In the lab, Y2Si2O7 (C2/m) shows a volume of 12.91 Å³/atom (100 K, diffraction). When β-Y2Si2O7 (space group C2/m) is calculated with optB88-vdW, the mean atomic volume is 13.2 Å3/atom. We ran r2SCAN+rVV10 on the fluorite-type CoSi2 (111) surface (9.2 Å slab) and found that its N(E) within ~0.2 eV of E_F is 0.683 states/eV per atom. We ran PET-MAD-S 1.6 (machine-learned potential) on the ordered Hf0.5Ti0.5C (10-10) surface (space group R-3m) (5.5 Å slab) and found that its specific surface energy is 4.13 J/m². We ran PBE+D3(BJ) on a sheet of Ga2TeSe (space group R3m) (2 layers) and found that its cleaving energy is 0.33 J/m². We ran PET-MAD-S 1.6 (machine-learned potential) on a neutral vacancy on the aluminum sublattice (V_Al) (site 1 of 3) in ordered Ga0.25Al0.75As (space group P2/m) (32-atom cell, chemical potentials of the pure elements) and found that its formation energy is 1.28 eV. When the Ni2AuAg (010) surface (space group C2/m) (5.5 Å slab) is calculated with LDA (remark: doubtful: it includes the strain energy of another functional's geometry), the specific surface energy is 1.95 J/m². We ran PBE on Be2SiGeAs2P2 (space group P1) and found that its mean atomic volume is 18.6 Å3/atom. When CuGaS2 (space group P3m1) is calculated with SevenNet-0 (machine-learned potential), the elastic stiffness constant C44 is 21.66 GPa. When Fe4CoNi3Al8 (space group Pm-3m) is calculated with PBE, the mean atomic volume is 11.8 Å3/atom. We ran PW91 on the TiMg (110) surface (space group Pm-3m) (7.1 Å slab) (remark: doubtful: it includes the strain energy of another functional's geometry) and found that its specific surface energy is 1.39 J/m². When the (110) surface of B2 CoGa (space group Pm-3m) (10.2 Å film) is calculated with PBE, the specific surface energy is 1.40 J/m². When a (001) slab of zincospiroffite (Zn2Te3O8) (11.5 Å slab) is calculated with MACE-MPA-0 (machine-learned potential), the specific surface energy is 0.34 J/m². When ScInGa2O6 (space group P-3m1) is calculated with SevenNet-l3i5 (machine-learned potential), the mean atomic volume is 11.6 Å3/atom. When the CoCuAl2 (110) surface (space group P4/mmm) (6.1 Å slab) is calculated with PBEsol (remark: doubtful), the maximum local spin moment is 0.202 μ_B. When In2CS (space group P3m1) is calculated with PBE (remark: doubtful), the Voigt–Reuss–Hill shear modulus is 27.14 GPa, the Hill-averaged Young's modulus is 70.70 GPa, the elastic stiffness constant C11 is 117.9 GPa, the elastic stiffness constant C12 is 48.48 GPa, the elastic stiffness constant C13 is 24.61 GPa and the elastic stiffness constant C33 is 109.2 GPa. We ran PET-OMat-S (machine-learned potential) on ordered Hf0.5Zr0.5N (space group P4/mmm) and found that its mean atomic volume is 11.9 Å3/atom.